formula  space group  system  expt.  theory  volume [Å³/atom]
dhcp Al  P6$_{3}$/mmc  +2% biaxial strain in the (0001) plane  unstrained Al (Fm-3m): volume 16.41 Å³/atom (diffraction)  DFT-PBEsol  17